Calculated properties

compound  space group  case  experimental value  theory  remark  result
Tl2Ba2CuO6  I4/mmm  +3% uniaxial strain along [110]  -  DFT (PBE)  -  mean transverse strain ε$_{trans}$ -0.780 %
Ta5Nb  P2/m  +1.2% uniaxial strain along [001]  -  revPBE  -  DOS(E$_{F}$) 1.250 states/eV per atom
Li4Nb3Mn3Te2O16  Cm  +2.4% uniaxial strain along [010]  -  r2SCAN meta-GGA  not the ground state  largest Mn–ligand distance in the first coordination shell 2.267 Å; mean transverse strain ε$_{trans}$ -0.698 %
SrBaHf2O6  Fm-3m  -  -  SevenNet-l3i5 (machine-learned potential)  -  longitudinal wave velocity of the polycrystalline aggregate 6.132 km/s; S-wave velocity of the polycrystalline material 3.554 km/s; elastic-constant Debye temperature T$_{D}$ 481.3 K
lithium sodium tantalum oxide (LiNaTa$_{2}$O$_{6}$)  P4/mmm, No. 123  -  -  LAK  doubtful  m$_{h}$* (harmonic average over directions) 1.683 m_e
HfSSe  P$\bar{3}$m1, No. 164  -  -  vdW-DF-C09  -  polycrystalline shear modulus in the Voigt-Reuss-Hill approximation 29.93 GPa; Young's modulus E in the Hill approximation 72.43 GPa; elastic stiffness c11 134.0 GPa; elastic stiffness c12 25.51 GPa; elastic stiffness c13 12.31 GPa
rock-salt TiN  Fm-3m  +3% shear strain between [001] and [110]  -  DFT (PBE)  -  electronic DOS in a window of about ±0.2 eV centered on the Fermi energy 0.426 states/eV per atom; average Fermi velocity 6.938 10⁵ m/s; E$_{strain}$ 4.408 meV per atom; shearing stress 4.928 GPa
PdNiGe  P4/nmm  -  -  DFT (PBEsol)  -  formation energy per atom -0.5 eV atom⁻¹
molybdenum telluride (MoTe$_{2}$)  -  two-dimensional (2D) nanosheet, +4.8% uniaxial strain along the shortest lattice vector  -  DFT (PBEsol)  without LO-TO splitting  highest optical phonon frequency at Γ 293 cm⁻¹
Ag-Cd-Pb compound Ag$_{2}$CdPb  Fm$\bar{3}$m, No. 225  at the lattice parameters of Li$_{2}$CdPb  -  DFT (PBEsol)  -  average nearest-neighbor distance ⟨d$_{NN}$⟩ 2.917 Å; average Ag-site bond length (8 nearest neighbors) 2.917 Å
tungsten molybdenum selenide (WMoSe$_{4}$)  -  two-dimensional (2D) nanosheet  -  DFT (PBEsol)  -  lowest optical phonon frequency at Γ (imaginary shown as negative) 102.9 cm⁻¹
Ge$_{2}$N$_{4}$Sn  Imma, No. 74  (001)-plane biaxial strain: +1%  -  DFT (PBE)  -  m$_{h}$* (harmonic average over directions) 0.708 m_e
platinum silicide (Pt$_{7}$Si$_{4}$)  Imm2, No. 44  (100)-plane biaxial strain: +0.5%  -  PET-OMat-S (machine-learned potential)  -  volume per atom 15 Å^3/atom
corundum (Al$_{2}$O$_{3}$)  -  -  volume 8.50 Å³/atom (diffraction)  rigid-ion Morse (force field)  -  volume per atom 8 Å^3/atom
La-Pt compound LaPt$_{5}$  P6/mmm, No. 191  under uniaxial strain of -0.8% in the [1$\bar{1}$00] direction  -  DFT (PBEsol)  doubtful  electronic DOS in a window of about ±0.2 eV centered on the Fermi energy 0.714 states/eV per atom
Sr2N  R-3m  -0.5% uniaxial strain along [0001]  -  DFT (PBEsol)  -  calculated band-gap energy 0.0 eV